DFT results

formula & space group & case & method & remark & result & observed \\
\hline
WMo3S6Se2 & Cm & at 2 GPa & r2SCAN+D3(BJ) & - & distance from Se to its farthest first-shell neighbor 2.520 Å; ΔV/V -3.642 % & - \\
ScSbSTe₂ & R3m, no. 160 & - & optB88-vdW & - & E_form -0.90 eV atom⁻¹ & - \\
CoFe & Pm3̄m, no. 221 & - & PBE & - & volume 11.6 Å^3/atom & volume 11.66 Å³/atom (diffraction) \\
GeBi₂Sb₂S₇ & P3̄m1, no. 164 & - & LDA & doubtful: it includes the strain energy of another functional's geometry & E_form -0.37 eV atom⁻¹ & - \\